Cr2NaK3O8 (P-3m1), ε_biax = +2% in the (10-10) plane
functional: DFT-PBEsol
electron effective mass: 4.07 mₑ

Ti2SnBa3O9 (P4/mmm), under an applied pressure of 8 GPa
functional: rigid-ion Morse (force field)
volume per atom: 12.7 A^3/atom

HfBi2BaO6 (R32)
functional: DFT-PBEsol
electron effective mass: 0.56 mₑ

Sn2CuAg5 (Pmm2)
functional: DFT-PBE
lattice constant a: 4.816 Å
b-axis length: 5.948 Å
cell parameter along the c axis: 5.215 Å
density: 9.341 g cm⁻³
mean nearest-neighbor separation: 2.925 Å

TlCsAs2F12 (P-1), ε_biax = -1.2% in the (001) plane
functional: HSE06@PBE
computed direct gap Eg,dir: 6.456 eV

InCa3 (Fm-3m), (111) biaxial strain, ε∥ = +1.5%, ε⊥ = 0
functional: DFT-PBEsol
mean nearest-neighbor separation: 3.426 Å
distance from indium to the closest atom in its first coordination shell: 3.419 Å
distance from indium to the furthest atom in its first coordination sphere: 3.484 Å

YInSe2Cl2, sheet, on the lattice of YInTe2Cl2
functional: GLLB-SC
electron effective mass: 0.60 mₑ

Sc2YLuO6 (P4/mmm)
functional: PW91
computed band gap: 2.50 eV

TiZrS4 (P-4m2), under an applied pressure of 6 GPa
functional: RPBE
volume per atom: 18.9 A^3/atom

CSi3O8 (C2/m)
functional: revTPSS
orientationally averaged effective hole mass (harmonic average): 1.441 mₑ

V3MoO8 (C2/m)
functional: BLYP
remark: doubtful: it includes the strain energy of another functional's geometry
enthalpy of formation: -2.37 eV per atom

VO2 (Fm-3m)
functional: CHGNet 0.3.0 (machine-learned potential)
volume per atom: 9.3 A^3/atom
lab value: VO2 (P21/c): volume 9.84 Å³/atom (diffraction)

Cd2WMoO8 (P2), -1.2% uniaxial strain along [001]
functional: PBE+rVV10L
remark: doubtful: the k-points may have missed a band edge, or a crossing of bands
electron effective mass: 1.54 mₑ

Si
functional: modified Tersoff (force field)
Vickers hardness HV from an empirical formula: 9.820 GPa
vL (polycrystal): 8.925 km s⁻¹
transverse sound velocity vt of the polycrystalline aggregate: 5.281 km s⁻¹
θD from elastic constants: 641.6 K
lab value: Knoop hardness 1100 kgf/mm² (298 K), longitudinal speed of sound 9 km/s (cubic), transverse speed of sound 5.344 km/s (cubic, 0 K), Debye temperature 625 K (diamond type)

Mg2ZnO3 (P-3m1), +1% biaxial strain in the (0001) plane
functional: HSE03
computed band gap: 4.56 eV

Zr3HfO8 (C222)
functional: DFT-HSE06
computed band gap: 5.61 eV

Ti3HfO8 (C2/m), shear strain of +1.2% between the [001] and [010] directions
functional: DFT-HSE06
computed direct gap Eg,dir: 3.410 eV

NbO2, sheet, +0.8% uniaxial strain along a shortest lattice vector
functional: DFT-PBEsol
remark: doubtful: the cells may differ in a second way, such as a distortion that only some of them made, so their differences needn't come from the stated change
mean nearest-neighbor separation: 2.055 Å
distance from oxygen to the closest atom in its first coordination shell: 2.055 Å
distance from oxygen to the furthest atom in its first coordination sphere: 2.089 Å
in-plane lateral strain: -0.557 %

Mn3Ge (Pm-3m)
functional: DFT-r2SCAN
remark: doubtful
volume per atom: 13.5 A^3/atom

wurtzite CdS (P63mc), ε_biax = +2% in the (0001) plane
functional: Stillinger-Weber (force field)
lowest q = 0 optical phonon frequency ν_opt (minus sign if imaginary): 95.44 cm-1

Hf3ZrN4 (C2/m)
functional: PET-MAD-S 1.6 (machine-learned potential)
enthalpy of formation: -1.93 eV per atom

FeNaAs (P4/nmm), ε_biax = -3% in the (001) plane
functional: DFT-PBE
ε⊥ (normal to the (001) plane): 3.071 %

SnTi3S8, sheet
functional: DFT-PBE
mean 2D Young's modulus: 61.09 N/m

Nb2O5 (Pmm2)
functional: DFT-r2SCAN
computed direct gap Eg,dir: 2.444 eV
lab value: Nb2O5 (orthorhombic, Pbam): band gap 3.5 eV

Pt2GeSi (Pmc21)
functional: SCAN
electronic DOS in a window of about ±0.2 eV centered on the Fermi energy: 0.228 states/eV per atom

hcp Au (P63/mmc), -1.6% biaxial strain in the (11-20) plane
functional: PET-OMat-S (machine-learned potential)
volume per atom: 17.9 A^3/atom
lab value: unstrained Au (P63/mmc): volume 17.77 Å³/atom (diffraction)

GaInPAs (P-4m2), (110) biaxial strain, ε∥ = -3.6%, ε⊥ = 0
functional: DFT-PBE
strain energy: 30.39 meV/atom
mean biaxial stress (tension positive): -5.864 GPa

Sc2Ge2Te5 (P-3m1), ε_biax = +1.5% in the (0001) plane
functional: rev-vdW-DF2
ε⊥ (normal to the (0001) plane): -1.067 %

Tm12Mn5Sb (Immm)
functional: DFT-PBE
enthalpy of formation: -0.08 eV per atom

NiCoSi4 (P4/mmm), ε_biax = +1.5% in the (001) plane
functional: DFT-PBE
electronic DOS in a window of about ±0.2 eV centered on the Fermi energy: 0.178 states/eV per atom

Ba3Ga3Si2VO14 (P321)
functional: DFT-PBEsol
enthalpy of formation: -2.62 eV per atom

Cd2Ag4CS2 (P4/mmm), under an applied pressure of 1.5 GPa
functional: DFT-PBE
volume per atom: 17.8 A^3/atom